According to r2SCAN meta-GGA, O2Ti(B) (C2/m) has a volume of 12 Å³/atom. As measured, TiO2 (P42/mnm) has a volume of 10.41 Å³/atom (diffraction).